{"compound": "orthorhombic BrFHg", "space_group": "Pnma, No. 62", "method": "r2SCAN", "average volume per atom [A^3/atom]": 24.8}
{"compound": "tetragonal Fe₂Sc", "space_group": "I4/mmm, No. 139", "method": "r2SCAN", "maximum local moment m_max [μB]": 2.89, "μ_0M_s [T]": 1.30, "absolute spin polarisation at the Fermi level [%]": 15, "ferromagnetic stabilization energy relative to the lowest competing magnetic order [meV per magnetic atom]": 12, "experiment": "Fe2Sc (P63/mmc): net moment = 0.773 μB/atom (at 4 K, from magnetisation isotherms, on a powder)"}
{"compound": "monoclinic AsCoZr₂", "space_group": "P2₁/m, No. 11", "method": "r2SCAN", "formation energy [eV per atom]": -0.81}
{"compound": "orthorhombic KO₃V", "space_group": "Pbcm, No. 57", "method": "r2SCAN+rVV10", "net magnetic moment μ [μB per atom]": 0.00}
{"compound": "orthorhombic F₆MnSn₂", "space_group": "Pnnm, No. 58", "method": "r2SCAN+U", "formation energy [eV per atom]": -2.58}
{"compound": "orthorhombic AlCuGeS₄", "space_group": "Imma, No. 74", "method": "HSE06", "calculated bandgap [eV]": 0.98}
{"compound": "tetragonal BC₂KN₄", "space_group": "I-42d, No. 122", "method": "r2SCAN", "net magnetic moment μ [μB per atom]": 0.00}
{"compound": "tetragonal CaPt₂Y", "space_group": "P4/mmm, No. 123", "method": "r2SCAN", "net magnetic moment μ [μB per atom]": 0.00}
{"compound": "orthorhombic C₂Na₂", "space_group": "Immm, No. 71", "method": "r2SCAN", "average volume per atom [A^3/atom]": 18.1, "experiment": "volume = 18.05 Å³/atom (diffraction)"}
{"compound": "Y2Mn2O7", "space_group": "Fd-3m", "method": "r2SCAN+U", "average volume per atom [A^3/atom]": 11.1, "experiment": "volume = 11.06 Å³/atom (298 K, diffraction)"}
{"compound": "rhombohedral Na₂O₆OsRu", "space_group": "R-3, No. 148", "method": "r2SCAN", "ρ_calc [g/cm3]": 6.65, "energy relative to competing phases [meV atom⁻¹]": 15, "cohesive energy Ec [eV per atom]": 4.78}
{"compound": "tetragonal B₂CuRh₅Sc₂", "space_group": "I4/mmm, No. 139", "method": "r2SCAN", "ρ_calc [g/cm3]": 8.46, "energy relative to competing phases [meV atom⁻¹]": 17, "cohesive energy Ec [eV per atom]": 5.87, "total density of states (TDOS) at EF [per eV per atom]": 0.12}